DFT results

Compound & Symmetry & System & Method & Result & measured \\
\hline
Na2GeO3 & Cmc21 & +1.5% biaxial strain in the (001) plane & DFT-PBEsol & direction-averaged hole mass m$_{h}$ (harmonic mean) 3.279 m_0; total energy per atom referenced to zero strain 2.192 meV per atom; average in-plane stress (tensile positive) 1.694 GPa & - \\
AlB2-type VB$_{2}$ & P6/mmm & - & LAK & average volume per atom 7.9 A^3/atom & volume 7.82 Å³/atom (diffraction) \\
monoclinic ordered In$_{2.5}$Al$_{0.5}$N$_{2}$As & Cm & - & DFT-PBEsol & average volume per atom 18.2 A^3/atom & - \\
tetragonal Au$_{2}$Ga & I4/mmm & - & DFT-PBEsol & formation energy -0.13 eV/atom & - \\
vacancy-ordered double perovskite PtCs$_2$Cl$_6$ & - & - & DFT-PBEsol & frequency of the lowest Γ-point optical mode (negative values denote imaginary frequencies) 49.18 cm^-1; average high-frequency dielectric constant 3.245; directionally averaged long-wavelength refractive index 1.801; optical birefringence (extraordinary minus ordinary) 0.000 & refractive index 1.757 (on a powder) \\
rocksalt RbCl & Fm$\bar{3}$m & - & GW (G₀W₀@PBE) & calculated band-gap energy 7.68 eV & band gap 8.5 eV (rock salt, mostly low-temperature values) \\
SnWO5 & I4mm & - & PET-MAD-S 1.6 (machine-learned potential) & average volume per atom 18.4 A^3/atom & - \\
tetragonal Pt$_{3}$Fe & P4/mmm & - & DFT-PBE & lattice parameter a 3.921 Å; c-axis length 3.878 Å; crystal density 17.85 g/cm3; mean nearest-neighbour (NN) spacing 2.758 Å & Pt3Fe (isoferroplatinum, Pm-3m): density 18.42 g/cm³ (calculated from X-ray cell) \\
hexagonal Ti$_{3}$Co$_{3}$Ge$_{2}$Si & P$\bar{6}$2m & - & MACE-MPA-0 (machine-learned potential) & average volume per atom 13.5 A^3/atom & - \\
Ge2SbGaTe5 & P3m1 & -0.8% biaxial strain in the (0001) plane & rev-vdW-DF2 & out-of-plane strain normal to (0001) 0.906 % & - \\
monoclinic Sc$_{3}$BN$_{4}$ & C2/m & - & PET-OMat-S (machine-learned potential) & average volume per atom 10.4 A^3/atom & - \\
hexagonal Li$_{2}$InAs & P6$_{3}$/mmc & at 2 GPa & DFT-PBE & electronic density of states near the Fermi level (within about 0.2 eV) 0.399 states/eV per atom & - \\
Ga2Al5As7 & C2 & C2 order with 48% unlike pairs & DFT-PBEsol & lattice parameter a 12.71 Å; cell length b 5.687 Å; c-axis length 8.992 Å; crystal density 4.122 g/cm3; mean nearest-neighbour (NN) spacing 2.460 Å; interaxial angle β in the conventional cell 98.14 deg & - \\
TaNb2VO10 & Pm & - & DFT-r2SCAN & average volume per atom 16.3 A^3/atom & - \\
orthorhombic ordered Ga$_{0.75}$Al$_{0.25}$Sb & Amm2 & +1% uniaxial strain along [010] & DFT (LDA) & lattice parameter a 4.300 Å; cell length b 8.683 Å; c-axis length 12.08 Å; crystal density 5.326 g/cm3; mean nearest-neighbour (NN) spacing 2.631 Å; minimum distance from Ga to its nearest neighbors 2.628 Å & - \\
trigonal GeBi$_{2}$Sb$_{2}$Te$_{7}$ & P3m1 & +3% biaxial strain in the (0001) plane & DFT (LDA) & average volume per atom 31.1 A^3/atom & - \\